Computed values

| formula | space group | system | theory | remark | result | experiment |
|---|---|---|---|---|---|---|
| YbCoIn5 | P4/mmm, #123 | - | DFT-r2SCAN | - | magnetic moment 0.00 μB per atom | - |
| GaAlN2 | I-42d, #122 | - | DFT-PBE | - | density 4.62 g/cm³; energy above competing phases 10 meV/atom; cohesive energy 5.05 eV/atom | - |
| Mg2TeBr2 | R-3m, #166 | - | vdW-DF-cx | - | volume 27.1 Å³ per atom | - |
| Rh3Zn5 | Im-3m | - | r²SCAN+rVV10 | - | bulk modulus 183 GPa | - |
| BaCuAs | P-6m2, #187 | - | DFT-r2SCAN | - | volume 25.1 Å³ per atom | - |
| LuAg2Zn | Fm-3m, #225 | - | DFT-r2SCAN | - | formation energy -0.20 eV per atom | - |
| LuAgSn | P-62m, #189 | - | DFT-PBE | - | density 9.67 g/cm³; cohesive energy 3.78 eV/atom; states at Fermi level 0.15 per eV per atom | - |
| DyAu2Si | Pnma, #62 | - | DFT-r2SCAN | the crystal is unstable | energy given off on taking up O2 10.26 eV per molecule | - |
| LaBC5 | C2 | - | DFT-r2SCAN | - | magnetic moment 0.00 μB per atom | - |
| TlTiWO5F | Ima2, #46 | - | DFT-r2SCAN | - | calculated band gap 2.21 eV | - |
| Cd2NiO2(BO3) | Pbam, #55 | - | r²SCAN+U | - | largest atomic moment 1.24 μB; magnetisation 0.00 T; lead of parallel spins over the best other order -5 meV per magnetic atom | - |
| Li4CrMn2P3 | P21/m, #11 | - | DFT-r2SCAN | - | density 3.11 g/cm³; energy above competing phases 32 meV/atom; cohesive energy 3.32 eV/atom | - |
| CsHg5Cl11 | C2/m | - | r²SCAN+rVV10 | - | density 5.38 g/cm³; energy above competing phases -6 meV/atom; cohesive energy 2.16 eV/atom | - |
| SrGaSiH | P3m1, #156 | - | DFT-r2SCAN | - | density 4.13 g/cm³; energy above competing phases -18 meV/atom; cohesive energy 3.42 eV/atom | - |
| SrHgIn3 | I4mm, #107 | - | DFT-r2SCAN | - | volume 27.9 Å³ per atom | - |
| sodium silver nitrite | Pmm2, #25 | - | DFT-r2SCAN | - | volume 13.3 Å³ per atom | NaAg(NO2)2 (F222): volume 14.32 Å³/atom (diffraction) |
| HfTeSe | P3m1, #156 | - | r²SCAN+D4 | - | volume 28.6 Å³ per atom | - |
| CuS6 | C2, #5 | - | DFT-PBE | - | formation energy 0.02 eV per atom | - |
| VS | P63/mmc | double counting: following, kelvin: 600 | PBEsol+DMFT at 600 K, paramagnetic | - | paramagnet's gap by DMFT 0.3 eV; paramagnet's largest lasting local moment along one axis by DMFT 2.8 μB; largest instantaneous local moment along one axis by DMFT 2.94 μB | - |
| GaCr4S8 | F-43m, #216 | - | DFT-PBE | - | density 3.80 g/cm³; energy above competing phases 13 meV/atom; cohesive energy 4.05 eV/atom; states at Fermi level 0.72 per eV per atom | - |
| YbMg2Sb2 | P-3m1, #164 | - | DFT-PBE | - | density 5.46 g/cm³; energy above competing phases -84 meV/atom; cohesive energy 2.70 eV/atom; states at Fermi level 0.26 per eV per atom | - |
| InTeI | P21/c, #14 | - | rev-vdW-DF2 | - | density 5.25 g/cm³; energy above competing phases -27 meV/atom | density 5.07 g/cm³ (monoclinic, experimental density, not X-ray) |
| Rb2C14(CO3) | P-6, #174 | - | r²SCAN+rVV10 | - | magnetic moment 0.00 μB per atom | - |
| ScSiB | Imma, #74 | - | DFT-r2SCAN | - | density 3.59 g/cm³; energy above competing phases 127 meV/atom; cohesive energy 5.58 eV/atom; states at Fermi level 0.16 per eV per atom | - |